First-principles data

Formula & Symmetry & Case & Functional & Remark & Volume [Å³/atom] & measured \\
\hline
Sr$_{2}$HfTiO$_{6}$ & P4/mmm & under biaxial strain of -1.5% in the (001) plane & DFT-PBE & - & 12.9 & - \\
Al$_{3}$As$_{2}$Sb & I$\bar{4}$m2 & - & DFT-PBE & - & 25.7 & - \\
Fe$_{2}$Se$_{3}$O$_{9}$ & P6$_{3}$/m & uniaxial strain ε = +1.5% along [0001] & CHGNet 0.3.0 (machine-learned potential) & not the ground state & 15.6 & unstrained Fe2Se3O9 (P63/m): volume = 14.04 Å³/atom (293 K, diffraction) \\
rutile HfO$_{2}$ & P4$_{2}$/mnm & - & DFT-PBEsol & - & 12.4 & HfO2 (P21/c): volume = 11.53 Å³/atom (diffraction) \\
Sc$_{2}$InGaO$_{6}$ & P$\bar{6}$m2 & - & DFT-PBE & - & 12.3 & - \\
AgCu$_{2}$ & P$\bar{3}$m1 & - & DFT (r2SCAN) & - & 13.6 & - \\
TaNbW$_{2}$ & F$\bar{4}$3m & - & DFT (r2SCAN) & - & 16.8 & - \\
InGaAl2P4 & Pm & +0.75% uniaxial strain along [010] & PET-MAD-S 1.6 (machine-learned potential) & - & 21.8 & - \\
NbRuRhCo & Pmmm & +1.5% biaxial strain in the (001) plane & DFT-PBEsol & - & 13.6 & - \\
IrNiSi$_{2}$ & Pmm2 & - & DFT-PBE & - & 12.8 & - \\
TlSbSTe & Pmm2 & - & rVV10 & - & 30.1 & - \\
fluorite-type AuGa$_{2}$ & - & - & DFT-PBE & - & 20.4 & volume = 18.57 Å³/atom (diffraction) \\